First-principles data

Crystal & Symmetry & observed & Theory & Volume [Å³ per atom] \\
\hline
nickel pyrovanadate & Fdd2, orthorhombic & Ni2V2O7 (P21/c): volume = 11.33 Å³/atom (diffraction) & r2SCAN+U & 12.8 \\
Cu$_{3}$SiO$_{3}$ & P1, triclinic & - & DFT (r2SCAN) & 12.3 \\
Fe$_{18}$MgLi$_{17}$Se$_{20}$S$_{16}$ & I$\bar{4}$, tetragonal & - & r2SCAN+rVV10 & 21.2 \\
Mn$_{2}$Te$_{2}$Se & P$\bar{1}$, triclinic & - & r2SCAN+rVV10 & 23.9 \\